Q: What does r²SCANh give for Bi4O7 [P-1] (remark: without LO-TO splitting)?
A: The maximum zone-center phonon frequency (no LO-TO splitting) is 678 cm-1.

Q: What does HSEsol give for TaCu3Te2S2 [Cmm2] (remark: without LO-TO splitting)?
A: The maximum zone-center phonon frequency (no LO-TO splitting) is 423 cm-1.

Q: What does HSEsol give for Rb2SnO3 (rubidium stannate) [Cmcm] (remark: without LO-TO splitting)?
A: The maximum zone-center phonon frequency (no LO-TO splitting) is 708 cm-1.

Q: What does r²SCANh give for CuPt-ordered Ga0.5Al0.5As [R3m] (remark: without LO-TO splitting)?
A: The maximum zone-center phonon frequency (no LO-TO splitting) is 368 cm-1.

Task: estimate the HSE result for InLiSi2O6 pyroxene (remark: without LO-TO splitting).
Answer: maximum zone-center phonon frequency (no LO-TO splitting) 1075 cm-1

Q: What does r²SCANh give for calcite-type indium borate [R-3c] (remark: without LO-TO splitting)?
A: The maximum zone-center phonon frequency (no LO-TO splitting) is 1256 cm-1.

Task: estimate the HSE06+D3 result for Sc5La3O12 [Ia-3d] (remark: without LO-TO splitting).
Answer: maximum zone-center phonon frequency (no LO-TO splitting) 743 cm-1

Q: What does r²SCANh give for CuLuTe2 [P3m1] (remark: without LO-TO splitting)?
A: The maximum zone-center phonon frequency (no LO-TO splitting) is 167 cm-1.

Task: estimate the r²SCAN result for Al4GeS7 [Pmn21] (remark: without LO-TO splitting).
Answer: maximum zone-center phonon frequency (no LO-TO splitting) 550 cm-1

Task: estimate the HSE result for wurtzite-kesterite ZnAg2SiS4 (remark: without LO-TO splitting).
Answer: maximum zone-center phonon frequency (no LO-TO splitting) 525 cm-1

Task: estimate the r²SCANh result for InKO2 [R-3m] (remark: without LO-TO splitting).
Answer: maximum zone-center phonon frequency (no LO-TO splitting) 500 cm-1

Task: estimate the r²SCAN+U result for MgV4O10 [P-1] (remark: without LO-TO splitting).
Answer: maximum zone-center phonon frequency (no LO-TO splitting) 916 cm-1

Task: estimate the r²SCAN result for AlVO4 [P-1] (remark: without LO-TO splitting).
Answer: maximum zone-center phonon frequency (no LO-TO splitting) 1057 cm-1

Task: estimate the r²SCANh result for Li2ZnGeO4 (lithium zinc germanate) [Pmn21] (remark: without LO-TO splitting).
Answer: maximum zone-center phonon frequency (no LO-TO splitting) 779 cm-1

Task: estimate the PBE0 result for DyAlO3 (dysprosium aluminate) [Pnma] (remark: without LO-TO splitting).
Answer: maximum zone-center phonon frequency (no LO-TO splitting) 743 cm-1

Task: estimate the r²SCAN result for Cu2MgSiTeSe3 [Cm] (remark: without LO-TO splitting).
Answer: maximum zone-center phonon frequency (no LO-TO splitting) 395 cm-1

Q: What does PBE0 give for BaSr2O3 [P-3m1] (remark: without LO-TO splitting)?
A: The maximum zone-center phonon frequency (no LO-TO splitting) is 437 cm-1.

Task: estimate the r²SCAN+U result for NiCu2SiO5 [C2/m] (remark: without LO-TO splitting).
Answer: maximum zone-center phonon frequency (no LO-TO splitting) 970 cm-1

Q: What does r²SCAN give for GaY3O6 [Cmc21] (remark: without LO-TO splitting)?
A: The maximum zone-center phonon frequency (no LO-TO splitting) is 676 cm-1.

Q: What does r²SCAN+rVV10 give for Au2BaSiSe4 [I222] (remark: without LO-TO splitting)?
A: The maximum zone-center phonon frequency (no LO-TO splitting) is 414 cm-1.

Task: estimate the r²SCANh result for Pb3Mg3TeO14P2 [P321] (remark: without LO-TO splitting).
Answer: maximum zone-center phonon frequency (no LO-TO splitting) 1071 cm-1

Measurements on MnMoO4 (C2/m) find a highest zone-centre phonon of 944 cm⁻¹ (powder, Raman spectroscopy).
Q: What does r²SCAN+U+rVV10 give for α-manganese molybdate (remark: without LO-TO splitting)?
A: The maximum zone-center phonon frequency (no LO-TO splitting) is 953 cm-1.

Q: What does r²SCANh give for CdAg2SiS4 [I-42m] (remark: without LO-TO splitting)?
A: The maximum zone-center phonon frequency (no LO-TO splitting) is 514 cm-1.

Experimentally, MoO3 (α, orthorhombic, Pnma) has a highest zone-centre phonon of 995 cm⁻¹ (powder, Raman-active modes only, Raman scattering).
Task: estimate the HSE result for MoO3 [Pbcn] (remark: without LO-TO splitting).
Answer: maximum zone-center phonon frequency (no LO-TO splitting) 1080 cm-1

Q: What does r²SCAN give for Ba5O(AsO4)3 [P63/m] (remark: without LO-TO splitting)?
A: The maximum zone-center phonon frequency (no LO-TO splitting) is 847 cm-1.

Task: estimate the r²SCAN+U result for kotoite-type manganese orthoborate (remark: without LO-TO splitting).
Answer: maximum zone-center phonon frequency (no LO-TO splitting) 1276 cm-1

Q: What does r²SCANh give for AgZn2BO4 [Pc] (remark: without LO-TO splitting)?
A: The maximum zone-center phonon frequency (no LO-TO splitting) is 944 cm-1.

Q: What does r²SCAN+U give for Ba2MnO3 [C2/c] (remark: without LO-TO splitting)?
A: The maximum zone-center phonon frequency (no LO-TO splitting) is 591 cm-1.

Task: estimate the r²SCAN+U result for TaFe3Sr3Si2O14 [P321] (remark: without LO-TO splitting).
Answer: maximum zone-center phonon frequency (no LO-TO splitting) 987 cm-1

Task: estimate the r²SCAN+rVV10 result for chalcopyrite ZnSiAs2 [I-42d] (remark: without LO-TO splitting).
Answer: maximum zone-center phonon frequency (no LO-TO splitting) 400 cm-1

Q: What does r²SCAN give for CuKTe [P63/mmc] (remark: without LO-TO splitting)?
A: The maximum zone-center phonon frequency (no LO-TO splitting) is 178 cm-1.

Task: estimate the HSE result for MgNa2SiO4 [Pc] (remark: without LO-TO splitting).
Answer: maximum zone-center phonon frequency (no LO-TO splitting) 957 cm-1